Calculated properties

rhombohedral Hf<sub>3</sub>Sn<sub>3</sub>N<sub>8</sub> (space group R-3m), +2% (11-20) biaxial strain by PBE => energy relative to the unstrained cell 11.95 meV/atom, mean in-plane stress, positive in tension 6.869 GPa
rock-salt NaF (space group Fm-3m) by GW (G₀W₀@PBE) => theoretical smallest direct gap 11.09 eV [experimental value: band gap = 11.0 eV]
rhombohedral ZnAl (space group R-3m), +1% (0001) biaxial strain by PBE => density of states within about 0.2 eV of the Fermi level 0.315 states/eV per atom, mean Fermi velocity 14.31 10⁵ m/s, energy relative to the unstrained cell 1.009 meV/atom, mean in-plane stress, positive in tension 0.703 GPa
tetragonal Co<sub>12</sub>ZnAl<sub>3</sub> (space group P4/mmm) by PET-OMat-S (machine-learned potential) => lowest optical phonon at the zone centre (negative if imaginary) 73.01 cm⁻¹
monoclinic HfSiO<sub>4</sub> (space group C2) by MACE-MPA-0 (machine-learned potential) => volume 19.4 Å³ per atom [experimental value: HfSiO4 (I41/amd): volume = 10.73 Å³/atom (diffraction)]
magnesium cerium lutetium germanide (MgCeLuGe2) (space group Cmmm) by SevenNet-l3i5 (machine-learned potential) => volume 22.7 Å³ per atom
orthorhombic CrO<sub>3</sub> (space group Ama2), uniaxial [001] strain of -0.75% by PBE+D3(BJ) => lowest optical phonon at the zone centre (negative if imaginary) 75.55 cm⁻¹, mean electronic relative permittivity 4.193, long-wavelength refractive index (mean over directions) 2.048 [experimental value: CrO3 (Ama2): refractive index = 1.874 (film, at 564 nm)]
CaCu5-type SrPt<sub>5</sub>, keeping the CaPt<sub>5</sub> lattice by PBEsol => density of states within about 0.2 eV of the Fermi level 0.573 states/eV per atom